Simulation summary

Compound  Symmetry  observed  Method  Result
monoclinic Ta2O3(TeO3)2(11-1) surface  P21/c, No. 14  -  r2SCAN  ionization potential 6.0 eV
alpha-Sn2P2O7  P21/c  Sn2P2O7 (P-1): volume = 15.01 Å³/atom (93 K, diffraction)  r2SCANh  cell volume per atom 15 A^3/atom
orthorhombic Tm11Ir4In9  Cmmm, No. 65  -  r2SCAN  formation energy per atom -0.8 eV/atom
Zr2AlN MAX phase  -  -  PBEsol  K0 151 GPa